Calculated properties

NaN3 [R-3m] by r²SCAN -> minimum direct band gap in r2SCAN (starting point of the model) 4.88 eV
NbSe2Cl2 [C2/m] by r²SCAN -> minimum direct band gap in r2SCAN (starting point of the model) 1.38 eV
2H-WS2 [P63/mmc] by r²SCAN -> minimum direct band gap in r2SCAN (starting point of the model) 1.93 eV; vs experiment: smallest direct gap 1.97 eV (spectroscopic ellipsometry)
ScRhO$_{3}$ [#161] by r²SCAN -> minimum direct band gap in r2SCAN (starting point of the model) 1.66 eV